Calculated properties

formula	space group	system	method	remark	calculated band gap [eV]	observed
Zn₃AuIr₂(110) surface	P4/mmm	slab thickness = 8.7 Å	DFT (PBEsol)	-	0.0	-
Bi2S2Te	R-3m	sheet, 1 layer	HSE06+D3	-	1.9	-
Pb₇S₅Se₂(010) surface	P-1	slab thickness = 8.5 Å	HSE06 hybrid DFT	-	1.1	-
Sc₂SbBi(100) surface	Pbcm	slab thickness = 8.3 Å	HSE06 hybrid DFT	doubtful	0.2	-
Ti₂Hf₃S₂Se₈	C2/m	-	r2SCAN+D3(BJ)	-	0.2	-
WUO₄F₄	-	2D form	DFT (PBEsol)	doubtful: the gap is so narrow that the bands may be crossed or inverted	0.0	-
MoNaKO₂F₄(100) surface	P4/nmm	slab thickness = 6.0 Å	DFT (PBEsol)	-	2.4	-
ZnIr₂Sc₃(101) surface	P4/mmm	slab thickness = 12.1 Å	HSE12	-	0.0	-
In₄NiSr(110) surface	Cmcm	slab thickness = 4.3 Å	HSE06 hybrid DFT	-	0.0	-
monoclinic aluminum niobate	-	-	HSE06 hybrid DFT	-	5.2	-
zinc diphosphide (ZnP₂)	Pna2₁	-	HISS	-	2.5	ZnP2 (β): band gap = 1.6 eV (single crystal, direct, forbidden transition, E perpendicular to c, optical absorption)
SrCdNi6O8	Pm-3	-	revTPSS	-	0.0	-
Zn₂AuPdSr₂	Pmc2₁	-	HSE06 hybrid DFT	-	0.0	-
InCsBr₃(110) surface	Fm-3m	slab thickness = 16.1 Å	DFT (PBEsol)	-	0.6	-
Zn₃HfMg₂	P4/mmm	-	rev-vdW-DF2	-	0.0	-
GaZrSe(100) surface	P4/nmm	slab thickness = 7.3 Å	HISS	-	0.0	-
InCu3Au4Sn4	C2/m	(100) surface, 13.2 Å film	r2SCAN meta-GGA	-	0.0	-
RhKSe₂	C2/m	-	PBEsol+DMFT	-	1.2	-
SnZnHg2S4	P-42m	-	rev-vdW-DF2	-	0.2	-
Bi₂Li₃La₃Sb₂	I-4	-	r2SCAN meta-GGA	-	0.5	-
CoAsO4	Imma	(110) surface, 6.0 Å film	r2SCAN meta-GGA	-	1.5	-
DyY3Ni2Ge6	P6/mmm	-	PBEsol+DMFT	4f levels left out	0.0	-
BiPbFr(010) surface	Imm2	slab thickness = 14.3 Å	optPBE-vdW	-	0.5	-
FeLaBaO₄(100) surface	I4mm	slab thickness = 7.5 Å	HSE06 hybrid DFT	-	2.3	-
Al₂Ga₂B₂As₅P	C2	-	HSE06 hybrid DFT	-	1.3	-
YbTl3	-	(111) film, about 8 Å thick	HSE06 hybrid DFT	4f levels left out	0.0	-
M-type GdTaO4	C2/c	(110) surface, 4.8 Å film	HSEsol	-	5.0	-
NiLaO₃	C2/c	-	DFT (PBEsol)	-	0.0	NiLaO3 (R-3c): band gap = 0 eV (a metal, no gap)
ReMoS₃Se	P2/m	-	rev-vdW-DF2	-	0.0	-
NbHf₂C₃	P-3m1	-	DFT-LDA	-	0.0	-
Co₆WTa₃	P1	-	r2SCAN meta-GGA	-	0.0	-
ZrHfS₂Te₂	C2/m	2D form, layer number N = 1	r2SCAN+SOC	-	0.0	-